Calculated properties

Q: What does PBEsol give for BCoMgPt$_{2}$ [P4/mmm, no. 123] (lattice fixed to that of MgCoNi$_{2}$B)?
A: The shear modulus (VRH average) is 144.3 GPa, the VRH-averaged elastic modulus E is 387.4 GPa, the elastic modulus C$_{11}$ is 881.7 GPa, the elastic modulus C$_{12}$ is 299.6 GPa, the elastic modulus C$_{13}$ is 228.6 GPa and the elastic modulus C$_{33}$ is 533.1 GPa.

Q: What does PBEsol give for Bi2Te3 [Imm2]?
A: The shear modulus (VRH average) is 6.32 GPa, the VRH-averaged elastic modulus E is 17.61 GPa, the Poisson's ratio (Hill) is 0.393, the polycrystalline longitudinal elastic wave velocity v$_{l}$ is 2.161 km/s, the polycrystalline shear wave velocity is 0.906 km/s and the Debye temperature from elastic constants is 93.70 K.
Measurements on Bi2Te3 (R-3m) find a shear modulus of 18 GPa (polycrystal, 300 K, resonant ultrasound), a Young's modulus of 32.4 GPa (single crystal, bulk, nanoindentation), a longitudinal speed of sound of 2600 m/s (bulk reference value) and a transverse speed of sound of 1.55 km/s (polycrystal, 300 K, resonant ultrasound). Measurements on Bi2Te3 (rhombohedral, R-3m) find a Debye temperature of 155 K.

Task: estimate the EAM (force field) result for TaMoCo4 [P-3m1].
Answer: shear modulus (VRH average) 61.75 GPa, VRH-averaged elastic modulus E 166.4 GPa, elastic modulus C$_{11}$ 281.0 GPa, elastic modulus C$_{12}$ 139.5 GPa, elastic modulus C$_{13}$ 128.5 GPa and elastic modulus C$_{33}$ 281.1 GPa

Task: estimate the PET-OMat-S (machine-learned potential) result for CrMo$_{7}$ [P4/mmm, no. 123].
Answer: shear modulus (VRH average) 107.6 GPa, VRH-averaged elastic modulus E 281.2 GPa, elastic modulus C$_{11}$ 379.7 GPa, elastic modulus C$_{12}$ 195.1 GPa, elastic modulus C$_{13}$ 151.3 GPa and elastic modulus C$_{33}$ 426.3 GPa